DFT results

Crystal, Symmetry, System, Method, Remark, Electron work function [eV], observed
nickel monoaluminide, Pm-3m, "(320) surface, vicinal of (110), no reconstruction, lowest-energy step termination at mid-range μ in PBEsol, lowest CN = 8 (Al), Al step excess of +0.5 atoms per period over bulk and terrace contributions", DFT-PBEsol, not checked against measurements, 4.5, "NiAl (Pm-3m): work function 4.8 eV (single crystal, (110) face)"